Calculated properties

PW91 run on YMn6Sn6 (P6/mmm), +1.2% [0001] uniaxial strain finished: density of states within about 0.4 eV of the Fermi level = 0.604 states/eV per atom, spin polarisation near the Fermi level = -18.50 %, largest spin moment on one atom = 2.357 μB [observed: unstrained YMn6Sn6 (P6/mmm): ordered moment 2.26 μB (single crystal, for Mn, 3 K, saturation magnetization per Mn)]
r2SCAN meta-GGA run on 4H-Ge finished: volume = 22.9 Å³/atom [observed: Ge (Fd-3m): volume 22.64 Å³/atom (298 K, diffraction)]